DFT results

- CoSi (No. 62), under biaxial strain of -1.2% in the (001) plane: HSE06 (remark: without LO-TO splitting) highest optical phonon frequency at Γ 464 cm^-1; vs experimental value: unstrained CoSi (P213): highest zone-centre phonon = 420 cm⁻¹ (single crystal, infrared reflectivity)
- BaZnLa₂O₅ (No. 71): PBEsol (remark: without LO-TO splitting) highest optical phonon frequency at Γ 672 cm^-1
- D022 TiAl₃: HSE12s (remark: without LO-TO splitting) highest optical phonon frequency at Γ 364 cm^-1
- Au2Ga2Te3Se (C2), -2.4% biaxial strain in the (001) plane: r2SCAN (remark: without LO-TO splitting) highest optical phonon frequency at Γ 226 cm^-1
- Ta₃Se (No. 223): PBEsol (remark: without LO-TO splitting) highest optical phonon frequency at Γ 248 cm^-1
- Nb₄Ni₄SiGe₃ (No. 107), +1.5% [110] uniaxial strain: SevenNet-0 (machine-learned potential) (remark: without LO-TO splitting) highest optical phonon frequency at Γ 364 cm^-1
- V6WMo (P4/mmm): PBEsol (remark: without LO-TO splitting) highest optical phonon frequency at Γ 292 cm^-1
- Cu3PS4 (Pmn21), -0.5% biaxial strain in the (010) plane: PBEsol (remark: without LO-TO splitting) highest optical phonon frequency at Γ 494 cm^-1; vs experimental value: unstrained Cu3PS4 (Pmn21): highest zone-centre phonon = 539 cm⁻¹ (298 K, A' mode, IR and Raman)
- Hg₂Ge₂P₃Bi (No. 5): PBEsol (remark: without LO-TO splitting) highest optical phonon frequency at Γ 348 cm^-1
- AgZnGa6 (P4/mmm): PET-OMat-S (machine-learned potential) (remark: without LO-TO splitting) highest optical phonon frequency at Γ 142 cm^-1
- Ga₂Te₃ (No. 44): PBEsol (remark: without LO-TO splitting) highest optical phonon frequency at Γ 223 cm^-1
- ordered Sn₂.₅Si₁.₅Pb (No. 160), constrained to the Sn₅Ge₂Si₃ lattice: PET-OMAD-S (machine-learned potential) (remark: without LO-TO splitting) highest optical phonon frequency at Γ 393 cm^-1
- ordered Sn₀.₅Ge₀.₅ (No. 156), under biaxial strain of +1.5% in the (11-20) plane: PBEsol (remark: without LO-TO splitting) highest optical phonon frequency at Γ 239 cm^-1
- ordered InP₀.₄As₀.₆ (No. 8), under 3 GPa: PBEsol (remark: without LO-TO splitting) highest optical phonon frequency at Γ 334 cm^-1
- MgCd4S2Se3 (Imm2), +3% biaxial strain in the (001) plane, other dimensions held: PBEsol (remark: without LO-TO splitting) highest optical phonon frequency at Γ 298 cm^-1
- Sr₂CdBi₂ (No. 36): PET-MAD-S 1.6 (machine-learned potential) (remark: without LO-TO splitting) highest optical phonon frequency at Γ 150 cm^-1
- LaPdBi2 (P4/nmm): SevenNet-l3i5 (machine-learned potential) (remark: without LO-TO splitting) highest optical phonon frequency at Γ 111 cm^-1
- Ti₂Co₃Al (No. 123): r2SCAN (remark: without LO-TO splitting) highest optical phonon frequency at Γ 372 cm^-1
- CsAuHgTe2 (Cmme): r2SCAN (remark: without LO-TO splitting) highest optical phonon frequency at Γ 193 cm^-1
- CoSnCl5F (P1), at 2 GPa: PET-OMat-S (machine-learned potential) (remark: without LO-TO splitting) highest optical phonon frequency at Γ 391 cm^-1
- ScTiCu₄In₂ (No. 123): PET-OMat-S (machine-learned potential) (remark: without LO-TO splitting) highest optical phonon frequency at Γ 242 cm^-1
- TiMo₂Al₂ (No. 127): PBEsol (remark: without LO-TO splitting) highest optical phonon frequency at Γ 502 cm^-1
- SnGeSi₄ (No. 44), under 2 GPa: PBEsol (remark: without LO-TO splitting) highest optical phonon frequency at Γ 473 cm^-1
- HfSnSSe₃ (No. 156): rev-vdW-DF2 (remark: without LO-TO splitting) highest optical phonon frequency at Γ 311 cm^-1